monoclinic Ga2SSeTe [Cm] by HSE06 hybrid DFT → lattice constant a 12.82 Å, lattice constant b 3.938 Å, lattice constant c 5.806 Å, density 4.674 g/cm³, mean distance to the nearest neighbour 2.385 Å, β of the conventional cell 113.7 °
orthorhombic InAlSe3 [Cmc21] by HSE06+D3 → lattice constant a 3.919 Å, lattice constant b 20.54 Å, lattice constant c 6.427 Å, density 4.862 g/cm³, mean distance to the nearest neighbour 2.442 Å, shortest distance from Al to its first shell of neighbours 2.357 Å
covellite CuS [P63/mmc] by r2SCAN meta-GGA → lattice constant a 3.773 Å, lattice constant c 16.34 Å, density 4.727 g/cm³, mean distance to the nearest neighbour 2.187 Å [experimental value: a = 3.78, c = 16.35 Å (covellite), density = 4.76 g/cm³]
tetragonal ScAg5As [P4/mmm], (001) in-plane biaxial strain of -1% by r2SCAN meta-GGA → lattice constant a 4.235 Å, lattice constant c 7.482 Å, density 8.156 g/cm³, mean distance to the nearest neighbour 2.781 Å, shortest distance from Sc to its first shell of neighbours 2.940 Å, longest distance from Sc to its first shell of neighbours 2.995 Å
stannite Cu2CdSiTe4 [I-42m], (110) in-plane biaxial strain of +1.2% by HSE06 hybrid DFT → lattice constant a 6.166 Å, lattice constant c 12.05 Å, density 5.643 g/cm³, mean distance to the nearest neighbour 2.598 Å, shortest distance from Cd to its first shell of neighbours 2.847 Å, longest distance from Cd to its first shell of neighbours 2.869 Å [experimental value: unstrained Cu2CdSiTe4 (stannite, I-42m): density = 5.86 g/cm³ (300 K, X-ray); unstrained Cu2CdSiTe4 (tetragonal, I-42m): a = 6.11 Å]
rhombohedral CaLa2RhO6 [R-3], (0001) in-plane biaxial strain of -1.5% by r2SCAN meta-GGA → lattice constant a 5.806 Å, lattice constant c 13.76 Å, density 6.406 g/cm³, mean distance to the nearest neighbour 2.084 Å, shortest distance from Rh to its first shell of neighbours 1.984 Å, longest distance from Rh to its first shell of neighbours 1.984 Å
monoclinic La6SbBi5 [C2/m], uniaxially strained by -0.75% along [100] by r2SCAN meta-GGA → lattice constant a 8.071 Å, lattice constant b 14.11 Å, lattice constant c 8.156 Å, density 7.583 g/cm³, mean distance to the nearest neighbour 3.302 Å, shortest distance from Sb to its first shell of neighbours 3.289 Å
trigonal Fe5Pb [P-3m1], ferromagnetic by DFT (PBEsol) → lattice constant a 4.108 Å, lattice constant c 5.347 Å, density 10.34 g/cm³
monoclinic VFe2Pt2 [C2/m], uniaxially strained by +1% along [010] by DFT (PBEsol) (remark: doubtful) → lattice constant a 8.295 Å, lattice constant b 3.766 Å, lattice constant c 5.909 Å, density 13.94 g/cm³, mean distance to the nearest neighbour 2.610 Å, shortest distance from Fe to its first shell of neighbours 2.608 Å
orthorhombic NbMoWReSe8 [Pmm2], (010) in-plane biaxial strain of +0.75% by r2SCAN+D3(BJ) → lattice constant a 3.387 Å, lattice constant b 12.64 Å, lattice constant c 5.827 Å, density 7.924 g/cm³, mean distance to the nearest neighbour 2.529 Å, shortest distance from Se to its first shell of neighbours 2.506 Å
monoclinic Hf8Co4SnSb3 [Cm] by DFT (PBEsol) → lattice constant a 11.22 Å, lattice constant b 7.370 Å, lattice constant c 8.000 Å, density 11.84 g/cm³, mean distance to the nearest neighbour 2.587 Å, β of the conventional cell 114.4 °
monoclinic Zr2PtNiSi4 [Pm] by r2SCAN meta-GGA → lattice constant a 6.037 Å, lattice constant b 3.057 Å, lattice constant c 6.881 Å, density 7.173 g/cm³, mean distance to the nearest neighbour 2.496 Å
orthorhombic Zr2TiNi4Si4 [Imm2] by r2SCAN meta-GGA → lattice constant a 3.791 Å, lattice constant b 6.368 Å, lattice constant c 12.48 Å, density 6.367 g/cm³, mean distance to the nearest neighbour 2.411 Å
triclinic C14H16Ag2N6O8 [P-1] by r2SCAN+D3(BJ) (remark: doubtful: two programs disagree under rVV10) → lattice constant a 7.889 Å [experimental value: a = 8.076, b = 8.084, c = 8.808 Å (153 K, on the paper's own axes)]
Ga4Al3In3P4Sb6 [Cm] by HSE06 hybrid DFT → lattice constant a 34.80 Å, lattice constant b 4.235 Å, lattice constant c 7.332 Å, density 4.803 g/cm³, mean distance to the nearest neighbour 2.506 Å, β of the conventional cell 94.00 °
rhombohedral CsICl6 [R-3], (0001) in-plane biaxial strain of -3% by HSE06 hybrid DFT → lattice constant a 9.844 Å, lattice constant c 9.258 Å, density 3.029 g/cm³, mean distance to the nearest neighbour 2.627 Å, shortest distance from Cl to its first shell of neighbours 2.467 Å, longest distance from Cl to its first shell of neighbours 2.467 Å
tetragonal Ca3AsClBr2 [P4/mmm] by HSE06 hybrid DFT → lattice constant a 5.850 Å, lattice constant c 5.963 Å, density 3.177 g/cm³, mean distance to the nearest neighbour 2.925 Å
cubic LaTiO3 [Pm-3m] by DFT (PBEsol) → lattice constant a 3.907 Å, density 6.538 g/cm³, mean distance to the nearest neighbour 2.115 Å [experimental value: a = 3.92 Å (diffraction)]
Pd3Au3In2 [Pmmm], -1% uniaxial strain along [001] by r2SCAN meta-GGA → lattice constant a 4.139 Å, lattice constant b 4.161 Å, lattice constant c 7.926 Å, density 13.87 g/cm³, mean distance to the nearest neighbour 2.843 Å, shortest distance from Pd to its first shell of neighbours 2.816 Å
NbWTe4, two-dimensional (2D) nanosheet, uniaxial strain of +1% in the sheet plane, transverse to the shortest primitive vector by r2SCAN meta-GGA → lattice constant a 3.620 Å, lattice constant b 6.336 Å, mean distance to the nearest neighbour 2.748 Å, height between the outermost atoms 3.763 Å, shortest distance from Nb to its first shell of neighbours 2.785 Å, longest distance from Nb to its first shell of neighbours 2.836 Å
orthorhombic Pb3SnS4 [Pmm2], uniaxially strained by +1.2% along [010] by rev-vdW-DF2 → lattice constant a 4.235 Å, lattice constant b 8.314 Å, lattice constant c 5.962 Å, density 6.869 g/cm³, mean distance to the nearest neighbour 2.883 Å, shortest distance from Sn to its first shell of neighbours 2.721 Å
C10H16N2O2 [P-1], at 1 GPa by HSE06+D3 → lattice constant a 5.390 Å, lattice constant b 6.634 Å, lattice constant c 7.000 Å, density 1.426 g/cm³, mean distance to the nearest neighbour 1.087 Å [experimental value: C10H16N2O2 (P-1): a = 5.706, b = 6.76, c = 7.077 Å (single crystal, 150 K, single-crystal X-ray diffraction, on the paper's own axes)]
orthorhombic Nb11W [Immm], uniaxially strained by -1.5% along [010] by r2SCAN meta-GGA → lattice constant a 4.698 Å, lattice constant b 9.163 Å, lattice constant c 9.919 Å, density 9.379 g/cm³, mean distance to the nearest neighbour 2.801 Å, shortest distance from W to its first shell of neighbours 2.782 Å
tetragonal Mn4Al4Si3Ge [I4mm], ISPIN = 1 by DFT (PBEsol) → lattice constant a 5.476 Å, lattice constant c 11.08 Å, density 4.845 g/cm³, mean distance to the nearest neighbour 2.418 Å